Cd(C4H3N2Cl)2(SCN)2 (P-1): theory against experiment

Volume: calculated: r²SCAN+rVV10 14.26 Å³/atom | measured: 15.03 Å³/atom (293 K, diffraction)